DFT results

NiPd6Zn2Tl [P4/nmm] / r2SCAN / formation energy: -0.34 eV per atom
Os7Ir5 [R-3] / r2SCAN / formation energy: 0.08 eV per atom
MgRuCuGa [F-43m] / r2SCAN / formation energy: -0.15 eV per atom
K2PdTe2 [Immm] / a Pourbaix diagram (r2SCAN, with tabulated energies of ions and oxides) / largest share of its atoms other than O and H that dissolve or leave as gas at pH 7 from −0.7 to 0.7 V: 76 % / volume of the solids with oxygen that it turns into where it is least stable at pH 7 from −0.7 to 0.7 V, over its own: 0.0 / largest driving force to decompose in water at pH 7 from −0.7 to 0.7 V: 0.86 eV per atom